Computed values

K2ZnSn2Se6 in P4/ncc by HSE06 hybrid DFT → computed VBM–CBM gap 2.48 eV [expt.: K2ZnSn2Se6 (tetragonal): band gap 1.71 eV]
AuCrSeS in R3m, No. 160 by HSE06 hybrid DFT → computed VBM–CBM gap 1.43 eV
sodium oxalate (Na₂C₂O₄) in Fddd, No. 70 by HSE06 hybrid DFT → computed VBM–CBM gap 5.25 eV
CoAlV₂O₈ in Cm, No. 8 by HSE06 hybrid DFT → computed VBM–CBM gap 3.40 eV
LiVO3 in R3c by HSE06 hybrid DFT → computed VBM–CBM gap 3.78 eV [expt.: LiVO3 (C2/c): band gap 3.1 eV (powder, 295 K, diffuse reflectance)]
Sm₂O₂(CN₂) in P3̄m1, No. 164 by r2SCAN meta-GGA (remark: 4f levels left out) → computed VBM–CBM gap 4.21 eV
AgCuGa₂Se₄ in I4̄, No. 82 by HSE06 hybrid DFT → computed VBM–CBM gap 1.31 eV
CaFe2O4-type strontium yttrium oxide by HSE06 hybrid DFT → computed VBM–CBM gap 5.34 eV [expt.: band gap 6.1 eV (vacuum-ultraviolet reflectance)]
CaCuAs in P6₃/mmc, No. 194 by HSE06 hybrid DFT → computed VBM–CBM gap 0.52 eV
anti-CdCl2-type Cs2O in R-3m by HSE06 hybrid DFT → computed VBM–CBM gap 2.27 eV [expt.: band gap 2.0 eV (n-type)]
rubidium graphite (RbC₈) in P6/mmm, No. 191 by r2SCAN meta-GGA → computed VBM–CBM gap 0.00 eV [expt.: RbC8 (Fddd): band gap 0 eV (a metal, no gap)]
Li3BiSe2Br2 in R-3m by r2SCAN+D4 → computed VBM–CBM gap 1.93 eV